formula & symmetry & experiment & theory & volume [Å3/atom] \\
\hline
CdI2-type TiTe2 & - & volume = 26.76 Å³/atom (diffraction) & PBE & 28.5 \\
LiGdF4 & I41/a & - & r2SCAN+D3 & 12.2 \\
Na3Li(SO4)2·6H2O & R3c, No. 161 & - & r2SCAN+rVV10 & 9.3 \\
rock-salt UO & - & volume = 14.89 Å³/atom (diffraction) & revPBE+D3 & 14.0 \\